{"formula": "tetragonal FeCo2Ir2ZnGa2", "sg": "P-4m2", "xc": "r2SCAN", "magnetic moment per atom [Bohr magnetons per atom]": 0.7}
{"formula": "orthorhombic CoNiB", "sg": "Aem2", "xc": "PET-OMat-S (machine-learned potential)", "remark": "without LO-TO splitting", "highest-frequency Γ mode without LO–TO splitting [1/cm]": 532}
{"formula": "cubic FeNi2Ge", "sg": "Fm-3m", "xc": "RPA@PBEsol", "remark": "doubtful: it includes the strain energy of another functional's geometry", "enthalpy of formation [eV/atom]": -0.1, "measured": "FeNi2Ge (alloy, Pm-3m): formation enthalpy -103.2 kJ/mol (high-temperature direct reaction calorimetry)"}
{"formula": "tetragonal V2MoSi2", "sg": "P4/mbm", "xc": "PET-OMat-S (machine-learned potential)", "remark": "without LO-TO splitting", "highest-frequency Γ mode without LO–TO splitting [1/cm]": 476}
{"formula": "Mg2CrN3", "sg": "C2/c", "case": "on the lattice of Mg2WN3", "xc": "r2SCAN", "largest atomic spin magnetic moment [μB]": 1.056}
{"formula": "tetragonal MnPd3Ni12", "sg": "P4/mmm", "xc": "r2SCAN", "volume [Å³ per atom]": 12}
{"formula": "tetragonal HfZr2Cu", "sg": "P4/mmm", "xc": "PBEsol", "enthalpy of formation [eV/atom]": -0.1}
{"formula": "hexagonal Ti4NiGaN2", "sg": "P-6m2", "case": "uniaxially strained by -1.5% along [1-100]", "xc": "mTASK", "N(E) within ~0.2 eV of E_F [states/eV per atom]": 0.566}
{"formula": "La2Ag4Al3Si", "sg": "P-4m2", "xc": "PBEsol", "volume [Å³ per atom]": 20}
{"formula": "trigonal Sn3Ge12Pb", "sg": "P3m1", "xc": "PBEsol+D3(BJ)", "remark": "doubtful: it includes the strain energy of another functional's geometry", "enthalpy of formation [eV/atom]": 0.1}
{"formula": "tetragonal Sc5Ag4Al", "sg": "P4/mmm", "case": "under biaxial strain of +1.5% in the (100) plane", "xc": "PBEsol", "volume [Å³ per atom]": 19}
{"formula": "spinel ZnGa2O4", "case": "under biaxial strain of +1% in the (001) plane", "xc": "M08-HX", "calculated smallest direct gap [eV]": 8.077}